Computed values

With DFT (r2SCAN), we obtain for rhombohedral Ca₂LaTaO₆ (R3̄) (-1.6% biaxial strain in the (0001) plane) a lattice constant a of 5.831 Å, a lattice constant c of 14.44 Å, a density of 5.810 g/cm³, a mean distance to the nearest neighbour of 2.089 Å, a shortest distance from Ca to its first shell of neighbours of 2.274 Å and a longest distance from Ca to its first shell of neighbours of 2.537 Å.

Calculations on ZrSiO4 (I41/amd) (+4.5% biaxial strain in the (110) plane) with DFT (r2SCAN) yield a lattice constant a of 6.607 Å, a lattice constant c of 6.258 Å, a density of 4.478 g/cm³, a mean distance to the nearest neighbour of 1.726 Å, a shortest distance from O to its first shell of neighbours of 1.644 Å and a longest distance from O to its first shell of neighbours of 1.644 Å. In the lab, ZrSiO4 (zircon, I41/amd) shows a = 6.604, c = 5.979 Å (powder, synthetic, undoped, X-ray diffraction). In the lab, unstrained ZrSiO4 (zircon, I41/amd) shows a density of 4670 kg/m³.

With r2SCAN+rVV10, we obtain for trigonal ordered MoS₀.₅Te₁.₅ (P3̄m1) (-1% biaxial strain in the (0001) plane) a lattice constant a of 3.410 Å, a lattice constant c of 27.72 Å, a density of 7.219 g/cm³, a mean distance to the nearest neighbour of 2.616 Å, a shortest distance from S to its first shell of neighbours of 2.445 Å and a longest distance from S to its first shell of neighbours of 2.445 Å.

With DFT (r2SCAN), we obtain for tetragonal SrPtSn₂Si (I4mm) a lattice constant a of 4.669 Å, a lattice constant c of 10.74 Å, a density of 7.779 g/cm³ and a mean distance to the nearest neighbour of 2.695 Å.

With HSE06+D3, we obtain for ScCl2Br (C2/m) a lattice constant a of 6.423 Å, a lattice constant b of 11.47 Å, a lattice constant c of 6.522 Å, a density of 2.837 g/cm³, a mean distance to the nearest neighbour of 2.530 Å and a β of the conventional cell of 107.5 °.

With DFT (r2SCAN), we obtain for trigonal La₃Te₂S (P3̄m1) (at 2 GPa) a lattice constant a of 4.359 Å, a lattice constant c of 11.03 Å, a density of 6.439 g/cm³, a mean distance to the nearest neighbour of 3.072 Å, a shortest distance from Te to its first shell of neighbours of 3.199 Å and a longest distance from Te to its first shell of neighbours of 3.223 Å.

Calculations on 3R β-CuCNS (R3m) with DFT (r2SCAN) yield a lattice constant a of 3.786 Å, a lattice constant c of 16.38 Å, a density of 2.980 g/cm³ and a mean distance to the nearest neighbour of 1.469 Å. Experimentally, it has a = 3.856, c = 16.453 Å (β, 3R, single crystal, X-ray diffraction). Experimentally, CuCNS (phase not stated) has a density of 2843 kg/m³, or 2.843 g/cm³ (298 K).

With DFT (r2SCAN), we obtain for trigonal Sr₃TiAl₂O₉ (P3̄m1) (+0.5% biaxial strain in the (0001) plane) a lattice constant a of 5.446 Å, a lattice constant c of 6.627 Å, a density of 4.962 g/cm³, a mean distance to the nearest neighbour of 2.068 Å, a shortest distance from Al to its first shell of neighbours of 1.903 Å and a longest distance from Al to its first shell of neighbours of 1.909 Å.

With DFT (r2SCAN), we obtain for rock-salt YAs (Fm3̄m) a lattice constant a of 5.824 Å, a density of 5.508 g/cm³, a mean distance to the nearest neighbour of 2.912 Å and a mean distance from Y to its 6 nearest neighbours of 2.912 Å. Experimentally, it has a = 5.796 Å (NaCl structure) and a density of 5.59 g/cm³ (cubic).

With DFT (r2SCAN), we obtain for cubic Hf₃N₄ a lattice constant a of 6.708 Å, a density of 13.02 g/cm³, a mean distance to the nearest neighbour of 2.194 Å and a mean distance from Hf to its 8 nearest neighbours of 2.328 Å. In experiments on it, a = 6.701 Å (Th3P4 type) and the density is 13.06 g/cm³ (cubic (c-Hf3N4)).

Calculations on monoclinic Ba₂GeTe₄ (P2₁/m) with hybrid DFT (HSE06) yield a lattice constant a of 7.760 Å, a lattice constant b of 7.668 Å, a lattice constant c of 9.580 Å, a density of 5.259 g/cm³, a mean distance to the nearest neighbour of 2.840 Å and a β of the conventional cell of 108.2 °.

With DFT (r2SCAN), we obtain for orthorhombic CaO₃ (Aea2) (+1% biaxial strain in the (001) plane) a lattice constant a of 5.713 Å, a lattice constant b of 6.141 Å, a lattice constant c of 5.553 Å, a density of 3.003 g/cm³, a mean distance to the nearest neighbour of 1.681 Å and a shortest distance from Ca to its first shell of neighbours of 2.382 Å.

Calculations on orthorhombic Tl₂O₂FI (Pmm2) with r2SCAN+D3(BJ) yield a lattice constant a of 3.766 Å, a lattice constant b of 4.182 Å, a lattice constant c of 7.583 Å, a density of 8.159 g/cm³, a mean distance to the nearest neighbour of 2.329 Å and a mean distance from F to its 2 nearest neighbours of 2.271 Å.

With DFT (r2SCAN), we obtain for tetragonal SrLa₂CSn (P4/mmm) a lattice constant a of 5.210 Å, a lattice constant c of 5.344 Å, a density of 5.680 g/cm³, a mean distance to the nearest neighbour of 2.834 Å and a mean distance from Sr to its 2 nearest neighbours of 2.672 Å.

Calculations on cubic Sr₂Ir (Fm3̄m) with DFT (r2SCAN) yield a lattice constant a of 7.213 Å, a density of 6.504 g/cm³, a mean distance to the nearest neighbour of 3.123 Å and a mean distance from Ir to its 8 nearest neighbours of 3.123 Å.

Calculations on trigonal CaMn₂As₂ (P3̄m1) (+2% biaxial strain in the (0001) plane) with DFT (r2SCAN) (remark: not the ground state) yield a lattice constant a of 4.371 Å, a lattice constant c of 6.979 Å, a density of 4.312 g/cm³, a mean distance to the nearest neighbour of 2.729 Å, a shortest distance from Mn to its first shell of neighbours of 2.640 Å and a longest distance from Mn to its first shell of neighbours of 2.659 Å. As measured, unstrained CaMn2As2 (trigonal CaAl2Si2-type, P-3m1) has a = 4.238, c = 7.033 Å (300 K, hexagonal setting, powder XRD Rietveld).

With DFT (r2SCAN), we obtain for B4 MgO a lattice constant a of 3.285 Å, a lattice constant c of 5.022 Å, a density of 2.852 g/cm³, a mean distance to the nearest neighbour of 1.968 Å and a mean distance from Mg to its 4 nearest neighbours of 1.972 Å. In the lab, MgO (periclase, Fm-3m) shows a density of 3.6 g/cm³ (specific gravity).

With DFT (r2SCAN), we obtain for VMo2 (I4/mmm) a lattice constant a of 3.095 Å, a lattice constant c of 9.282 Å, a density of 9.068 g/cm³ and a mean distance to the nearest neighbour of 2.674 Å.

Calculations on BiSbSeTe2 (P2/m) (+1.5% uniaxial strain along [010]) with r2SCAN+D3(BJ) yield a lattice constant a of 7.346 Å, a lattice constant b of 4.310 Å, a lattice constant c of 10.43 Å, a density of 6.868 g/cm³, a mean distance to the nearest neighbour of 3.002 Å and a shortest distance from Bi to its first shell of neighbours of 3.046 Å.

Calculations on Ca2HfZrSbP3 (Pm) (at 1 GPa) with DFT (r2SCAN) yield a lattice constant a of 6.802 Å, a lattice constant b of 3.900 Å, a lattice constant c of 7.153 Å, a density of 5.207 g/cm³, a mean distance to the nearest neighbour of 2.723 Å and a shortest distance from Hf to its first shell of neighbours of 2.608 Å.

Calculations on rhombohedral Hf₂Mn₃Ir (R3̄m) (-3% biaxial strain in the (11-20) plane) with DFT (r2SCAN) (remark: not the ground state) yield a lattice constant a of 5.036 Å, a lattice constant c of 12.25 Å, a density of 12.98 g/cm³, a mean distance to the nearest neighbour of 2.646 Å, a shortest distance from Mn to its first shell of neighbours of 2.499 Å and a longest distance from Mn to its first shell of neighbours of 3.006 Å.

With hybrid DFT (HSE06), we obtain for chalcopyrite CuGaTe₂ (+3% uniaxial strain along [110]) a lattice constant a of 6.156 Å, a lattice constant c of 11.84 Å, a density of 5.755 g/cm³, a mean distance to the nearest neighbour of 2.611 Å, a shortest distance from Te to its first shell of neighbours of 2.600 Å and a longest distance from Te to its first shell of neighbours of 2.660 Å. In experiments on unstrained CuGaTe2 (chalcopyrite, I-42d), a = 6.013, c = 11.92 Å and the density is 5.99 g/cm³.

With hybrid DFT (HSE06), we obtain for Cd5Hg3S8 (P3m1) (-1% biaxial strain in the (0001) plane) a lattice constant a of 4.137 Å, a lattice constant c of 27.42 Å, a density of 5.805 g/cm³, a mean distance to the nearest neighbour of 2.543 Å, a shortest distance from Cd to its first shell of neighbours of 2.537 Å and a longest distance from Cd to its first shell of neighbours of 2.552 Å.

Calculations on cubic Ba₂IrZnO₆ (Fm3̄m) with hybrid DFT (HSE06) (remark: not the ground state) yield a lattice constant a of 8.087 Å, a density of 7.890 g/cm³, a mean distance to the nearest neighbour of 2.130 Å, a shortest distance from Ir to its first shell of neighbours of 1.923 Å and a longest distance from Ir to its first shell of neighbours of 1.923 Å.

Calculations on tetragonal IrNi₄ (I4/m) with DFT (r2SCAN) yield a lattice constant a of 5.645 Å, a lattice constant c of 3.578 Å, a density of 12.44 g/cm³ and a mean distance to the nearest neighbour of 2.499 Å.

With DFT (r2SCAN), we obtain for orthorhombic CsH₂I (Pmmn) (+1.6% biaxial strain in the (001) plane) a lattice constant a of 5.588 Å, a lattice constant b of 5.784 Å, a lattice constant c of 7.999 Å, a density of 3.364 g/cm³, a mean distance to the nearest neighbour of 1.979 Å and a shortest distance from Cs to its first shell of neighbours of 3.300 Å.

Calculations on rhombohedral LiBiS₂ (R3̄m) (-1.5% biaxial strain in the (0001) plane) with DFT (r2SCAN) yield a lattice constant a of 3.898 Å, a lattice constant c of 19.13 Å, a density of 5.542 g/cm³, a mean distance to the nearest neighbour of 2.732 Å, a shortest distance from S to its first shell of neighbours of 2.706 Å and a longest distance from S to its first shell of neighbours of 2.812 Å.

Calculations on tetragonal Fr₂PIBr₄ (I4mm) with DFT (r2SCAN) yield a lattice constant a of 8.266 Å, a lattice constant c of 10.03 Å, a density of 4.476 g/cm³ and a mean distance to the nearest neighbour of 2.891 Å.

With DFT (r2SCAN), we obtain for SrB2PtO6 (R-3) a lattice constant a of 4.860 Å, a lattice constant c of 16.91 Å, a density of 5.767 g/cm³, a mean distance to the nearest neighbour of 1.553 Å, a shortest distance from B to its first shell of neighbours of 1.376 Å and a longest distance from B to its first shell of neighbours of 1.376 Å.

With DFT (r2SCAN), we obtain for W3MoN4 (Pm) a lattice constant a of 5.041 Å, a lattice constant b of 2.911 Å, a lattice constant c of 6.373 Å, a density of 12.49 g/cm³, a mean distance to the nearest neighbour of 1.986 Å and a β of the conventional cell of 90.04 °.

With DFT (r2SCAN), we obtain for epsilon-TiO (+1.5% biaxial strain in the (0001) plane) a lattice constant a of 5.052 Å, a lattice constant c of 2.841 Å, a density of 5.066 g/cm³, a mean distance to the nearest neighbour of 2.024 Å, a shortest distance from Ti to its first shell of neighbours of 1.982 Å and a longest distance from Ti to its first shell of neighbours of 2.107 Å. Experiment gives unstrained TiO (P-62m) a = 4.994, c = 2.877 Å (single crystal, X-ray diffraction). Experiment gives unstrained TiO (fcc, Fm-3m) a density of 4.95 g/cm³.

Calculations on rhombohedral Ba₂BiTaO₆ with DFT (r2SCAN) yield a lattice constant a of 6.094 Å, a lattice constant c of 14.72 Å, a density of 8.005 g/cm³, a mean distance to the nearest neighbour of 2.177 Å and a mean distance from Ba to its 3 nearest neighbours of 2.728 Å.